Relaxed structures from a DFT study of diamond (Fd-3m) with Ga on 1.56% of the C sites (2.8×10²¹ cm⁻³); periodic array of neutral dopants, at the undoped r2SCAN lattice

They can include metastable forms, forms that only their symmetry keeps from distorting, and reference structures, such as a clean host or a free molecule. Many lattices were held, and may come from another functional.

A doped cell (63 C and 1 Ga atoms), relaxed in r2SCAN on the undoped crystal's lattice:
64
Lattice="7.1195 0 0 0 7.1195 0 0 0 7.1195" pbc="T T T"
C 3.999 0.446 0.446
C 2.226 2.219 0.446
C 5.783 2.23 0.446
C 4.01 4.003 0.446
C 0.427 0.474 0.474
C 0.463 3.975 0.474
C 2.254 5.766 0.474
C 5.755 5.803 0.474
C 3.113 1.333 1.333
C 4.897 3.117 1.333
C 6.676 4.897 1.338
C 1.333 6.673 1.338
C 6.677 1.356 1.356
C 1.333 3.094 1.356
C 3.136 4.897 1.356
C 4.874 6.672 1.356
C 2.226 0.446 2.219
C 5.783 0.446 2.23
C 0.445 2.225 2.225
C 4.005 2.225 2.225
C 2.226 4.003 2.23
C 5.783 4.003 2.219
C 0.445 5.785 2.225
C 4.005 5.785 2.225
C 4.897 1.333 3.117
C 1.333 1.356 3.094
C 3.113 3.117 3.117
C 6.677 3.094 3.094
C 1.333 4.897 3.111
C 4.874 4.897 3.094
C 3.136 6.672 3.094
C 6.676 6.673 3.111
C 4.01 0.446 4.003
C 0.463 0.474 3.975
C 2.226 2.23 4.003
C 5.783 2.219 4.003
C 0.427 3.975 3.975
C 3.999 4.003 4.003
C 2.254 5.803 3.975
C 5.755 5.766 3.975
C 6.536 4.756 4.756
C 1.474 6.813 4.756
C 6.676 1.338 4.897
C 3.136 1.356 4.897
C 1.333 3.111 4.897
C 4.874 3.094 4.897
C 3.118 4.897 4.897
C 4.891 6.673 4.897
C 2.254 0.474 5.766
C 5.755 0.474 5.803
C 0.445 2.225 5.785
C 4.005 2.225 5.785
C 2.254 3.975 5.803
C 5.755 3.975 5.766
Ga 0.445 5.785 5.785
C 4.005 5.785 5.785
C 1.333 1.338 6.673
C 4.874 1.356 6.672
C 3.136 3.094 6.672
C 6.676 3.111 6.673
C 4.891 4.897 6.673
C 3.118 6.673 6.673
C 1.474 4.756 6.813
C 6.536 6.813 6.813
